Simulation summary

formula	space group	case	theory	remark	result	lab value
BaCaRu2O6	P4/mmm	-	PBEsol	-	E_form -1.8 eV/atom	-
Fe2CoPd	Pmmm	-	PBE	-	magnetic moment per atom 1.9 μB per atom	-
TiHfCN	P4/mmm	-	PBEsol	-	elastic stiffness constant C13 110.5 GPa; elastic stiffness constant C33 555.0 GPa; elastic stiffness constant C44 170.7 GPa	-
Co3Ni	Pm-3m	-	PET-OMat-S (machine-learned potential)	-	E_form 0.0 eV/atom	-
In2PAs	P-4m2	+2.4% biaxial strain in the (001) plane, other dimensions held	PBEsol	-	computed E_gap 0.0 eV	-
Ba2H3NO6	P-62m	+2.4% biaxial strain parallel to (0001)	PBEsol	-	computed minimum direct energy gap 2.778 eV	-
CuZn2GaS4	I-42m	-1% [001] uniaxial strain	HSE06+D3(BJ)	-	computed E_gap 2.7 eV	-
Ta4GaTe4Se4	F-43m	-	PBEsol	-	volume per atom 24 A^3/atom	volume = 24.51 Å³/atom (295 K, diffraction)
Ni3Fe	Pmmn	-	PBE	-	density of electronic states g(E) within roughly 0.2 eV on either side of the Fermi level 0.891 states/eV per atom; spin polarization near EF -62.78 %; largest single-site spin moment (m_max) 2.816 μ_B	Ni3Fe (Pm-3m): ordered moment = 2.75 μB (for Fe, neutron diffraction)
TaNbAl6	Cmmm	-2.25% biaxial strain in the (010) plane, other dimensions held	MACE-MPA-0 (machine-learned potential)	without LO-TO splitting	ω_max(Γ) 423 cm-1	-
NbMn2Al	Fm-3m	+1% biaxial strain in the (001) plane, other dimensions held	SevenNet-0 (machine-learned potential)	-	energy relative to the unstrained structure 3.765 meV per atom; average in-plane normal stress (+ tensile, − compressive) 4.031 GPa	-
GaTiTaO6	P4_2nm	-	MACE-MPA-0+D3(BJ) (machine-learned potential)	-	E_form -2.8 eV/atom	-
CaBi2SnO6	R-3	-1.5% biaxial strain parallel to (0001)	PBE	doubtful	hole conductivity effective mass (directional harmonic mean) 4.944 m₀	-
K2TeOF4	Cmcm	pressurized to 5 GPa	PBEsol	-	volume per atom 15 A^3/atom	K2TeOF4 (Cmcm) at ambient pressure: volume = 17.95 Å³/atom (diffraction)
simple cubic Ge	Pm-3m	-	PBE	-	elastic stiffness constant C44 11.71 GPa; Poisson's ratio (Voigt–Reuss–Hill average) 0.345; polycrystalline longitudinal elastic wave velocity vl 4.061 km s⁻¹; transverse sound velocity vt of the polycrystalline aggregate 1.977 km s⁻¹; ΘD (elastic) 244.1 K	Ge (Fd-3m): Poisson's ratio = 0.28, longitudinal speed of sound = 5400 m/s, transverse speed of sound = 3.1 km/s (293 K); Ge (phase not stated): Debye temperature = 378 K (elastic-limit (low-temperature) value, semiconducting phase)
SiCO4	Cc	-	RPBE	-	E_form -1.6 eV/atom	-